Computed values

## indium(III) antimonide, +1% uniaxial deformation along [001]
PBE results
E(ε) − E(0): 0.274 meV atom⁻¹
uniaxial stress (+ tensile, − compressive): 0.355 GPa

## ZnCdAl (space group P4mm)
SCAN results
electronic density of states near the Fermi level (within about 0.2 eV): 0.263 states/eV per atom
mean Fermi velocity ⟨vF⟩: 10.89 10⁵ m/s

## Ga3P2As (space group P3m1), [11-20]–[0001] shear strain: +1.5%
HSE06@PBE results
calculated smallest direct gap: 2.087 eV

## NiCo2SiGe (space group P-6m2)
SevenNet-l3i5 (machine-learned potential) results
mean atomic volume: 12 Å³ per atom

## MgLa (space group Pm-3m), same cell size and shape as MgY
PBEsol results
mean NN distance: 3.255 Å
La-site bond length averaged over the 8 nearest neighbours: 3.255 Å

## InAlPSb (space group P-4m2), -3% uniaxial deformation along [100]
PBEsol results
mean atomic volume: 27 Å³ per atom

## SnGe4S3Te2 (space group R3m)
LDA results
remark: doubtful: it includes the strain energy of another functional's geometry
formation energy per atom: -0.2 eV atom⁻¹

## rock-salt barium sulphide, under 3 GPa pressure
GW (G0W0@LDA) results
calculated band gap: 3.5 eV
observed: BaS (NaCl structure, Fm-3m) at ambient pressure: band gap 3.81 eV (2 K, indirect, X-Gamma)

## gold
optB86b-vdW results
incompressibility: 159 GPa
observed: bulk modulus 167 GPa (fcc, ultrasonic)

## SnPtS4 (space group P-3m1)
rev-vdW-DF2 results
mean atomic volume: 21 Å³ per atom

## HfMoN2 (space group P-6m2), -4.5% (0001) biaxial strain, out-of-plane dimension fixed
PBEsol results
electronic density of states near the Fermi level (within about 0.2 eV): 0.318 states/eV per atom
mean Fermi velocity ⟨vF⟩: 5.147 10⁵ m/s
E(ε) − E(0): 117.3 meV atom⁻¹
mean in-plane stress (negative in compression): -38.47 GPa

## Mg2ScPO2 (space group I4/mmm), under 4 GPa pressure
r2SCAN+rVV10 results
electronic density of states near the Fermi level (within about 0.2 eV): 0.014 states/eV per atom

## In5AlP6 (space group P-4m2), -1.2% uniaxial deformation along [001]
PBE results
directional harmonic mean hole mass ⟨1/mh*⟩⁻¹: 0.158 m_e
E(ε) − E(0): 0.655 meV atom⁻¹
uniaxial stress (+ tensile, − compressive): -0.673 GPa

## ZrTiS2Se2 (space group P3m1)
optB88-vdW results
remark: without LO-TO splitting
highest optical phonon frequency at Γ: 331 cm⁻¹

## ScInN2 (space group P3m1)
SevenNet-0 (machine-learned potential) results
mean atomic volume: 15 Å³ per atom

## CuC2N2S2, 2D sheet
PW91 results
calculated band gap: 0.0 eV